Computed values

Within PET-MAD-S 1.6+D3(BJ) (machine-learned potential), AuAgBrI (P3m1) (remark: without LO-TO splitting) is found to have a maximum zone-center phonon frequency (no LO-TO splitting) of 151 cm-1.

sphalerite (ZnS) (ε_biax = +1% in the (111) plane) was studied in PBE (remark: without LO-TO splitting), where its maximum zone-center phonon frequency (no LO-TO splitting) equals 258 cm-1. In experiments on unstrained ZnS (F-43m), the highest zone-centre phonon is 277.5 cm⁻¹ (16 K, Raman scattering).

ordered Ga0.5Al0.5As0.5Sb0.5 (P3m1, No. 156) was studied in PET-MAD-S 1.6 (machine-learned potential) (remark: without LO-TO splitting), where its maximum zone-center phonon frequency (no LO-TO splitting) equals 356 cm-1.

Within PBEsol, AlAsO4 (I-4, No. 82) (remark: without LO-TO splitting) is found to have a maximum zone-center phonon frequency (no LO-TO splitting) of 949 cm-1.